Within PBE, Sr3CrN3 [P63/m] (+3% uniaxial strain along [0001], other dimensions held) is found to have a density of states within about 0.4 eV of the Fermi level of 0.275 states/eV per atom, an energy relative to the unstrained cell of 5.701 meV/atom and a uniaxial stress, positive in tension of 3.026 GPa. Within MACE-MPA-0 (machine-learned potential), the Mn-Fe-Pd-Co compound MnFePd3Co3 [P2/m] is found to have a bulk modulus of 164 GPa. Rb2TaNbO6 (rubidium tantalum niobium oxide) [Pmm2] was studied in PBEsol, where its calculated smallest direct gap equals 2.886 eV. TaTiO4 (tantalum titanium oxide) [Cmmm] was studied in PBEsol, where its density of states within about 0.2 eV of the Fermi level equals 0.555 states/eV per atom, its spin polarisation near the Fermi level equals 35.15 % and its largest spin moment on one atom equals 0.394 μB. Within r²SCAN+D3(BJ), HfTi4S3Se7 [P3m1] (+2.4% biaxial strain in the (0001) plane) is found to have a volume of 22.4 Å³ per atom. Within PBEsol, Ag2V3S6Te [P-62m] (+1.2% uniaxial strain along [1-100]) is found to have a volume of 17.1 Å³ per atom. Measurements on unstrained Ag2V3S6Te (P-62m) find a volume of 17.74 Å³/atom (293 K, diffraction). Al3NPAs [P3m1] (+1.5% uniaxial strain along [0001], other dimensions held) was studied in PBE, where its energy relative to the unstrained cell equals 2.441 meV/atom and its uniaxial stress, positive in tension equals 2.989 GPa. Within r²SCAN+rVV10, ScZnInO4 (scandium zinc indium oxide) [R3m] is found to have a lowest optical phonon at the zone centre (negative if imaginary) of 82.13 cm⁻¹. P2Se3 [P21/c] was studied in revPBE+D3(BJ) (remark: doubtful: it includes the strain energy of another functional's geometry), where its energy of formation equals 0.14 eV per atom. cobalt pentlandite (Co9S8) (-1.5% biaxial strain in the (110) plane) was studied in r2SCAN, where its density of states within about 0.4 eV of the Fermi level equals 0.397 states/eV per atom, its energy relative to the unstrained cell equals 5.376 meV/atom and its mean in-plane stress, positive in tension equals -4.229 GPa. Within Tersoff (force field), wurtzite BeO [P63mc] (+2.4% biaxial strain in the (10-10) plane) is found to have an energy relative to the unstrained cell of 13.15 meV/atom and a mean in-plane stress, positive in tension of 11.41 GPa. Within optB88-vdW, Sr2TiSnO6 (strontium titanium tin oxide) [I4/m] (remark: doubtful) is found to have a hole mass (harmonic mean over directions) of 1.880 m_e. WS3 (tungsten sulfide) [P4/nmm] was studied in PBE+D3(BJ), where its lattice constant a equals 6.310 Å, its lattice constant c equals 5.696 Å, its density equals 4.101 g/cm³, its mean distance to the nearest neighbour equals 2.217 Å and its shortest distance from W to another atom equals 2.124 Å. Ga2AlBP4 [Pm] (-4.5% biaxial strain in the (001) plane) was studied in RPBE+D3, where its volume equals 17.2 Å³ per atom. Within PET-OMat-S (machine-learned potential), the Li-Zn compound Li2Zn [P6/mmm] is found to have a volume of 15.2 Å³ per atom. InBN2 [P-6m2] was studied in LDA, where its density of states within about 0.2 eV of the Fermi level equals 0.105 states/eV per atom. Within PBEsol, Gd2SeP [R-3m] (+1.5% biaxial strain in the (0001) plane, other dimensions held) (remark: doubtful) is found to have a density of states within about 0.2 eV of the Fermi level of 0.581 states/eV per atom. Pb2SnTiO6 (lead tin titanium oxide) [R3m] was studied in SevenNet-l3i5 (machine-learned potential), where its lowest optical phonon at the zone centre (negative if imaginary) equals -74.50 cm⁻¹. Within r2SCAN, L1₁-ordered CuPt (on the lattice of RhPt) is found to have a density of states within about 0.2 eV of the Fermi level of 0.401 states/eV per atom and a mean Fermi velocity of 7.989 10⁵ m/s. AgNiSbCl [R3m] was studied in SevenNet-0 (machine-learned potential) (remark: doubtful: it relaxed to a cell whose proportions differ from the given one's by over 8%), where its energy of formation equals -0.16 eV per atom. the Mn-Fe-Pt-Ni compound MnFePtNi [Pmmm] was studied in SevenNet-l3i5 (machine-learned potential) (remark: without LO-TO splitting), where its top optical phonon equals 230 cm⁻¹. Within PBE, PTaO4 [Cmmm] is found to have a lowest optical phonon at the zone centre (negative if imaginary) of -467.3 cm⁻¹. CsPbF3 (cesium lead fluoride) [Amm2] was studied in vdW-DF-cx, where its energy of formation equals -2.69 eV per atom. TiO2 (titanium oxide) [P4_2/nmc] (on the lattice of HfO2) was studied in GW (G0W0 from PBE), where its calculated smallest direct gap equals 3.200 eV. In experiments on unstrained TiO2 (anatase, I41/amd), the smallest direct gap is 3.5 eV. Within LDA, SiO2 [P6_322] (+1.2% biaxial strain in the (10-10) plane) is found to have a volume of 15.0 Å³ per atom. Experimentally, unstrained SiO2 (P3221) has a volume of 12.55 Å³/atom (diffraction). SbVS4 [P3m1] was studied in SCAN (remark: doubtful: it includes the strain energy of another functional's geometry), where its energy of formation equals -0.47 eV per atom. half-Heusler ScAuSn [F-43m] was studied in HSE06, where its calculated smallest direct gap equals 1.825 eV. Within PBEsol, an isolated sheet of Sb2SeTe2 (remark: doubtful) is found to have an electron affinity of 4.67 eV. An isolated sheet of GaS (gallium sulfide) was studied in PBEsol, where its electron affinity equals 3.84 eV. Within PBE+D3, NaLaPI [P4/mmm] is found to have an energy of formation of -1.38 eV per atom. Ru (+1% biaxial strain in the (0001) plane) was studied in optB88-vdW, where its lowest optical phonon at the zone centre (negative if imaginary) equals 185.3 cm⁻¹. Hf2Ge (hafnium germanide) [I4/mcm] was studied in r2SCAN, where its volume equals 19.1 Å³ per atom.